At the DFT (r2SCAN) level, BaPdSn (space group P213, No. 198) shows a mean density of states in a window of roughly ±0.4 eV centred on E_F of 0.347 states/eV per atom. At the DFT (r2SCAN) level, a NbPtGe(010) slab (space group P21/m, No. 11) (7.8 Å film) shows a surface energy per unit area of 1.89 J/m^2. According to r²SCAN+rVV10, a BaCoSi(100) slab (space group P4/nmm, No. 129) (7.8 Å film) (remark: doubtful: it includes the strain energy of another functional's geometry) has a surface energy per unit area of 1.08 J/m^2. At the DFT (LDA) level, Zn substituting for Ir in L10 VIr (space group P4/mmm) (1 in 16) shows a mean density of states in a window of roughly ±0.4 eV centred on E_F of 0.988 states/eV per atom. At the DFT (LDA) level, a (0001)-oriented film of Rh2Co (about 13 Å thick ({111} on the underlying cubic axes), with Ru for the outermost Rh) shows a magnetic moment of 0.53 Bohr magnetons per atom. According to DFT (PBEsol), a Ba2Rh2Zn(11-20) slab (space group R-3m, No. 166) (8.9 Å film) has a surface energy per unit area of 0.68 J/m^2. Experiment gives FeAl (Pm-3m) an ordered moment of 0 μB (for Fe). At the DFT (r2SCAN) level, FeAl (space group Pm-3m, No. 221) shows a mean density of states in a window of roughly ±0.4 eV centred on E_F of 1.035 states/eV per atom, a spin polarization near the Fermi level of -79.29 % and a largest local spin magnetic moment μ_spin of 0.871 Bohr magnetons. At the HSE12s level, a Ge dopant on a Bi site in BiNiF6 (space group R-3, No. 148) (1 in 4) (remark: doubtful: it relaxed to a cell whose proportions differ from the given one's by over 8%) shows a mean density of states in a window of roughly ±0.4 eV centred on E_F of 0.017 states/eV per atom, a net spin magnetisation per cell of 5 Bohr magnetons and a largest local spin magnetic moment μ_spin of 1.802 Bohr magnetons. According to HSE12s, a neutral Zn-on-Pt antisite (5-fold site) in Ba2Pt3ZnSi4 (space group P-4m2, No. 115) (30-atom cell) has a mean density of states in a window of roughly ±0.4 eV centred on E_F of 0.367 states/eV per atom. According to DFT (PBEsol), a Ti4GaC2As(11-20) slab (space group P-6m2, No. 187) (4.6 Å film) has a mean density of states in a window of roughly ±0.2 eV centred on E_F of 0.680 states/eV per atom. At the DFT (PBEsol) level, ZnGeSe (space group P3m1, No. 156) shows a volume of 19.0 Å³/atom. In the lab, Ba2ZnBi2 (Ibam) shows a volume of 36.96 Å³/atom (200 K, diffraction). At the PET-OMat-S (machine-learned potential) level, Ba2ZnBi2 (space group Ibam) shows a volume of 39.0 Å³/atom. According to DFT (r2SCAN), a Sb dopant on a Nb site (site 3 of 4) in Ta3Nb4CN6 (space group I4mm, No. 107) (12.5% Sb) has a cell parameter a of 3.096 Å, a cell length c of 32.36 Å, an average distance from the dopant site to its 6 nearest neighbors of 2.385 Å and a per-atom volume change ΔV/V_0 of 2.568 %. According to DFT (r2SCAN), an Al dopant on a Li site (site 1 of 3) in Li7TaO6 (space group R3, No. 146) (1 in 14) has a cell parameter a of 5.497 Å, a cell length c of 14.55 Å, an average distance from the dopant site to its 3 nearest neighbors of 1.941 Å and a per-atom volume change ΔV/V_0 of -0.644 %. According to HSE06+D3(BJ), a sheet of Nb2WS4Se2 (space group Cm) (1 layer) (remark: doubtful) has a work function Φ of 6.17 eV. At the DFT (r2SCAN) level, a neutral Sn-on-Hf antisite in SnHf2MoS8 (space group C2/m, No. 12) (24-atom cell) shows a mean density of states in a window of roughly ±0.4 eV centred on E_F of 0.355 states/eV per atom. According to hybrid DFT (HSE06), MgY2MnB (space group P4/mmm, No. 123) has a calculated E_g of 0.00 eV. At the DFT (PBEsol) level, a MoCo3Si5(11-20) slab (space group P3m1, No. 156) (3.8 Å film) shows a mean density of states in a window of roughly ±0.2 eV centred on E_F of 0.634 states/eV per atom. According to rVV10, a sheet of HfZrV2Se8 (space group C2/m) (2 layers) has a mean density of states in a window of roughly ±0.2 eV centred on E_F of 0.488 states/eV per atom, a spin polarization near the Fermi level of 79.07 % and a largest local spin magnetic moment μ_spin of 1.246 Bohr magnetons. According to DFT (PBEsol), Mn substituting for Y in Y2C3N6 (space group C2/m) (25% Mn) has a calculated largest energy gap near the Fermi level of 0.373 eV and a calculated E_gap (HOMO-LUMO) of 0.000 eV. According to DFT (LDA), a CdHgSSe(11-20) slab (space group P3m1, No. 156) (4.2 Å film) has a calculated direct gap E_g,dir of 1.811 eV. According to PET-OMAD-S (machine-learned potential), a neutral Ag-on-Pt antisite in Sc3Pt2Ag3 (space group P31m, No. 157) (24-atom cell, from the pure elements) has an energy of formation of 1.83 eV. According to DFT (PBEsol), CaFe4Sb12 (space group Im-3) has a mean density of states in a window of roughly ±0.4 eV centred on E_F of 0.708 states/eV per atom, a spin polarization near the Fermi level of -44.80 % and a largest local spin magnetic moment μ_spin of 0.542 Bohr magnetons. According to DFT (r2SCAN), a TaNb4Mo5(110) slab (space group P4/mmm, No. 123) (9.0 Å film) has a work function Φ of 4.51 eV. According to DFT (r2SCAN), a Ga dopant on a B site (site 2 of 3) in HfFeB4 (space group Cmmm, No. 65) (1 in 16) has a mean density of states in a window of roughly ±0.4 eV centred on E_F of 0.334 states/eV per atom. At the DFT (r2SCAN) level, ScIn2N3 (space group P3m1, No. 156) shows a calculated E_g of 1.00 eV. As measured, CsCoCl3 (P63/mmc) has a = 7.19, c = 6.03 Å (hexagonal, CsNiCl3 type). At the DFT (PBEsol) level, CsCoCl3 (space group P63/mmc, No. 194) shows a cell parameter a of 7.128 Å and a cell length c of 5.782 Å. At the DFT (r2SCAN) level, an Os dopant on a Fe site in BaFeAl3 (space group Pm-3m, No. 221) (1 in 7) shows a mean density of states in a window of roughly ±0.4 eV centred on E_F of 0.357 states/eV per atom. According to hybrid DFT (HSE06), a Pb2SnSSe2(100) slab (space group Imm2, No. 44) (4.2 Å film) has a surface energy per unit area of 0.13 J/m^2. At the WC level, Ag5Au3CuSn2 (space group Cm) shows a calculated E_g of 0.00 eV. According to r²SCAN+SOC, a neutral Bi vacancy defect (site 1 of 2) in Sc5SbBi4 (space group Immm, No. 71) (30-atom cell) has a mean density of states in a window of roughly ±0.4 eV centred on E_F of 0.316 states/eV per atom. At the DFT (LDA) level, a Mn3Co5Ni2(110) slab (space group P4/mmm, No. 123) (3.4 Å film) (remark: not the ground state) shows a magnetic moment of 2.06 Bohr magnetons per atom.